First-principles data

Au₈In₃Sn (#160) | HSE03 | V/N 21 Å3/atom
LaHfP₂ (#166) | PBEsol | V/N 21 Å3/atom
Cu₂B₂S₃Se (#7), +1.5% strain applied along the [100] axis | PBEsol | V/N 15 Å3/atom
BaLaBS₄ (#12) | HSE06 | V/N 25 Å3/atom
MgY2Zn2Cd2 (P-1), P-1 order with 43% unlike pairs | PET-OMat-S (machine-learned potential) | V/N 23 Å3/atom
ZrPtAl (#189), -1% strain applied along the [11̄00] axis | r2SCAN | V/N 18 Å3/atom
Ba₂SiO₄ (dibarium silicate) (#11) | PBEsol | V/N 18 Å3/atom [experimental value: Ba2SiO4 (Pnma): volume = 15.84 Å³/atom (diffraction)]
SnPb₂Si₁₃ (#111), +1.2% (001) biaxial strain | SG4 | V/N 23 Å3/atom
Fe₄Co₄PtNi (#38), -4.5% strain applied along the [001] axis | SevenNet-l3i5 (machine-learned potential) | V/N 11 Å3/atom
In₃Al₃P₅Sb (#156) | r2SCAN | V/N 24 Å3/atom
C₂H₇NS (#9), 4.5 GPa | PET-OMat-S+D3(BJ) (machine-learned potential) | V/N 8 Å3/atom [experimental value: C2H7NS (Cc) at ambient pressure: volume = 9.54 Å³/atom (193 K, diffraction)]
SnGeSi₂O₈ (#143) | PET-OMAD-S (machine-learned potential) | V/N 18 Å3/atom